Calculated properties

monoclinic tungsten(IV) oxide (P2_1/c) was studied in HSEsol, where its spin magnetic moment of W equals 0.00 Bohr magnetons. Within rev-vdW-DF2, VAu2 (Cmcm) (remark: in its own antiferromagnetic order) is found to have a magnetization M of 0.0 μB per atom. Within RPBE, neodymium ditelluride (P4/nmm) is found to have an average volume per atom of 32 Å³ per atom. Measurements on NdTe2 (P4/nmm) find a volume of 29.30 Å³/atom (diffraction). t-tellurium (on the r2SCAN+rVV10 structure) was studied in HLE17, where its calculated band gap equals 0.4 eV. When it is measured, the band gap is 0.33 eV.